{"compound": "cubic KBaLaWO6", "space_group": "F-43m, cubic", "method": "DFT-r2SCAN", "atomic volume [Å^3/atom]": 15.9}
{"compound": "tetragonal Mg2CuInS4", "space_group": "I-42m, tetragonal", "method": "PET-OMat-S (machine-learned potential)", "atomic volume [Å^3/atom]": 22.4}
{"compound": "tetragonal Ni2CuSn", "space_group": "I4/mmm, tetragonal", "lab value": "Ni2CuSn (Fm-3m): volume 13.05 Å³/atom (diffraction)", "method": "SCAN+rVV10", "atomic volume [Å^3/atom]": 12.7}
{"compound": "triclinic SnSi5C6", "space_group": "P1, triclinic", "method": "DFT (LDA)", "atomic volume [Å^3/atom]": 11.3}
{"compound": "orthorhombic MoNi2", "space_group": "Cmcm, orthorhombic", "method": "MACE-MPA-0 (machine-learned potential)", "atomic volume [Å^3/atom]": 12.5}
{"compound": "hexagonal Li2AuAs", "space_group": "P6_3/mmc, hexagonal", "method": "DFT-HSE06", "atomic volume [Å^3/atom]": 16.8}
{"compound": "orthorhombic Au3Ag", "space_group": "Pmm2, orthorhombic", "method": "HISS", "atomic volume [Å^3/atom]": 17.6}
{"compound": "monoclinic Ba2SrCu3O6", "space_group": "C2/m, monoclinic", "method": "DFT-HSE06", "atomic volume [Å^3/atom]": 14.5}
{"compound": "orthorhombic silica", "space_group": "Ibam, orthorhombic", "system": "-2.4% biaxial strain in the (010) plane", "lab value": "unstrained SiO2 (P3221): volume 12.58 Å³/atom (298 K, diffraction)", "method": "non-SCC DFTB (tight binding)", "atomic volume [Å^3/atom]": 12.5}
{"compound": "trigonal TlPbGaH6", "space_group": "P3m1, trigonal", "method": "DFT-PBEsol", "atomic volume [Å^3/atom]": 13.1}
{"compound": "Cd3ZnS4", "space_group": "P-43m", "system": "at 3 GPa", "method": "DFT-r2SCAN", "atomic volume [Å^3/atom]": 22.9}
{"compound": "orthorhombic Ag2SiS3", "space_group": "Cmc2_1, orthorhombic", "method": "DFT-r2SCAN", "atomic volume [Å^3/atom]": 21.3}
{"compound": "rhombohedral InAlO3", "space_group": "R-3, rhombohedral", "method": "DFT (LDA)", "atomic volume [Å^3/atom]": 10.2}
{"compound": "rock-salt SrO", "space_group": "Fm-3m", "lab value": "volume 17.18 Å³/atom (diffraction)", "method": "N12", "atomic volume [Å^3/atom]": 16.8}
{"compound": "hexagonal Mg4TeSe3", "space_group": "P6_3mc, hexagonal", "method": "PET-OMat-S (machine-learned potential)", "atomic volume [Å^3/atom]": 28.7}
{"compound": "trigonal RuCu4Al3", "space_group": "P3m1, trigonal", "method": "MACE-MPA-0 (machine-learned potential)", "atomic volume [Å^3/atom]": 13.5}
{"compound": "η-Hf3N2", "system": "at 4.5 GPa", "method": "DFT-PBEsol", "atomic volume [Å^3/atom]": 13.4}
{"compound": "tetragonal FePdPt2", "space_group": "P4/mmm, tetragonal", "system": "-1.5% uniaxial strain along [110]", "method": "N12", "atomic volume [Å^3/atom]": 14.2}
{"compound": "orthorhombic IrOI2", "space_group": "Immm, orthorhombic", "method": "DFT (LDA)", "atomic volume [Å^3/atom]": 23.0}
{"compound": "hexagonal potassium peroxide", "space_group": "P-62m, hexagonal", "lab value": "KO (Cmce): volume 19.10 Å³/atom (diffraction)", "method": "PET-OMAD-S (machine-learned potential)", "atomic volume [Å^3/atom]": 17.7}
{"compound": "tetragonal BaMnCoP2", "space_group": "I-4m2, tetragonal", "method": "PET-OMat-S (machine-learned potential)", "atomic volume [Å^3/atom]": 18.4}
{"compound": "wurtzite-stannite Cu2CdSiSe4", "method": "PET-OMat-S (machine-learned potential)", "atomic volume [Å^3/atom]": 23.1}
{"compound": "monoclinic lutetium scandate", "space_group": "P2_1/m, monoclinic", "method": "DFT-r2SCAN", "atomic volume [Å^3/atom]": 12.0}
{"compound": "monoclinic ScCuSnS3", "space_group": "P2_1/m, monoclinic", "method": "DFT-PBEsol", "atomic volume [Å^3/atom]": 18.8}